Computed values

At the mTASK level, La1 O1 P1 Zn1 (No. 166) shows a computed minimum direct band gap of 2.098 eV. Experiment gives La1 O1 P1 Zn1 (P4/nmm) a band gap of 1.5 eV (approximate).

According to rev-vdW-DF2, MoTe2 (P-6m2) (+1% biaxial strain in the (0001) plane) has a computed minimum direct band gap of 0.993 eV. Experiment gives unstrained MoTe2 (P63/mmc) a smallest direct gap of 1.03 eV (room-temperature photoluminescence).

According to hybrid DFT (HSE06), Cu1 La3 Se7 Sn1 (No. 173) (+2.4% (0001) biaxial strain) has a computed minimum direct band gap of 2.456 eV.

According to WC, Bi1 Cu1 O8 W2 (No. 1) (+1% (001) biaxial strain) has a computed minimum direct band gap of 1.319 eV. When unstrained Bi1 Cu1 O8 W2 (P1) is measured, the smallest direct gap is 1.95 eV (powder, optical absorption).

At the B3PW91 level, Bi1 Na2 Te4 Y1 (No. 10) shows a computed minimum direct band gap of 2.475 eV.

At the GW (G0W0@r²SCAN) level, Mg1 Pb1 S2 (No. 12) shows a computed minimum direct band gap of 2.508 eV.

At the M06-SX level, SC16 GaAs (Pa-3) shows a computed minimum direct band gap of 0.173 eV. As measured, GaAs (F-43m) has a band gap of 1.43 eV (bulk).

At the DD-r²SCANH level, Al6 As5 P1 (No. 21) (+1.5% (001) biaxial strain) shows a computed minimum direct band gap of 2.108 eV.

According to WC, Br2 Cl1 Cs3 (No. 164) has a computed minimum direct band gap of 4.531 eV.

According to DFT (PBEsol), Hf1 O8 Ti1 Zr2 (No. 6) (+1% (001) biaxial strain) has a computed minimum direct band gap of 3.574 eV.

According to HSE06+D3(BJ), S5 Se1 Sn2 Zr1 (No. 156) has a computed minimum direct band gap of 1.866 eV.

According to hybrid DFT (HSE06), Al1 Ga1 P1 Sb1 (No. 115) (external pressure of 4.5 GPa) has a computed minimum direct band gap of 1.048 eV.

At the hybrid DFT (HSE06) level, SrCO3 (strontium carbonate) (No. 160) (uniaxial strain ∥ [1-100]: +2%, transverse dimensions constant) shows a computed minimum direct band gap of 6.441 eV, an E_strained − E_unstrained of 2.188 meV/atom and a σ_uniaxial (tensile > 0) of 2.575 GPa.

According to r²SCAN+D3(BJ), coesite (silica) (No. 15) (+2.4% (100) biaxial strain) has a computed minimum direct band gap of 6.313 eV. As measured, unstrained SiO2 (P42/mnm) has an optical gap of 8.75 eV (single crystal, 290 K, optical absorption threshold).

According to HSE06+D3(BJ), Bi1 S6 Sb2 Sc1 (No. 160) has a computed minimum direct band gap of 1.122 eV and a directionally averaged hole effective mass (harmonic mean) of 0.672 m₀.

According to DD-PBE0, Al1 Nb1 O6 Pb2 (No. 123) has a computed minimum direct band gap of 1.893 eV.

According to hybrid DFT (HSE06), GaAl2N3 (P3m1) (-2% uniaxial strain along [0001]) has a computed minimum direct band gap of 4.519 eV. Measurements on GaAl2N3 (alloy, P63mc) find a band gap of 4.87 eV (film, optical transmittance and reflectance).

At the optB88-vdW level, Zn2GeSiN4 (Pm) shows a computed minimum direct band gap of 0.859 eV.

At the HSEsol level, 10H-silicon carbide (No. 156) (external pressure of 16 GPa) shows a computed minimum direct band gap of 4.097 eV. Experiment gives SiC (cubic, F-43m) at ambient pressure a smallest direct gap of 6.0 eV (300 K).

According to hybrid DFT (HSE06), orthorhombic-II hafnium oxide (uniaxial strain ∥ [010]: -1%) has a computed minimum direct band gap of 4.856 eV. In the lab, unstrained HfO2 (phase not stated) shows a smallest direct gap of 5.9 eV.

At the DFT (r2SCAN) level, I1 Na1 Pb1 Se1 (No. 160) shows a computed minimum direct band gap of 2.510 eV.

According to PBE0, Cd5 S2 Se1 Te2 (No. 160) has a computed minimum direct band gap of 1.462 eV.

According to SCAN0, Al1 As1 Ga1 Sb1 (No. 26) has a computed minimum direct band gap of 1.649 eV.

According to hybrid DFT (HSE06), H5 K1 Na2 Zn1 (No. 71) has a computed minimum direct band gap of 2.951 eV.

According to GAM, Al1 N3 Sc2 (No. 139) (external pressure of 1.5 GPa) has a computed minimum direct band gap of 0.428 eV.

At the hybrid DFT (HSE06) level, Ag1 Br6 Li1 Pb2 (No. 146) shows a computed minimum direct band gap of 4.101 eV.

At the DFT (r2SCAN) level, Cu2 Ga1 In1 Se2 Te2 (No. 5) (-3% (001) biaxial strain) shows a computed minimum direct band gap of 0.264 eV.

According to B1WC, 3R-molybdenum diselenide (uniaxial strain ∥ [11-20]: +1.5%, transverse dimensions constant) has a computed minimum direct band gap of 2.173 eV. In the lab, unstrained MoSe2 (P63/mmc) shows a smallest direct gap of 1.54 eV (spectroscopic ellipsometry).

At the hybrid DFT (HSE06) level, Cd1 Mg3 S1 Se1 Te2 (No. 8) (external pressure of 4 GPa) shows a computed minimum direct band gap of 2.536 eV.

At the hybrid DFT (HSE06) level, Cd1 Mg6 O8 Zn1 (No. 123) shows a computed minimum direct band gap of 5.040 eV.

According to DD-RSH-CAM, Al1 Ca1 Ga3 O7 (No. 1) (uniaxial strain ∥ [010]: +2%, transverse dimensions constant) has a computed minimum direct band gap of 6.845 eV.

According to hybrid DFT (HSE06), As2 Be1 Ge1 (No. 122) has a computed minimum direct band gap of 1.723 eV.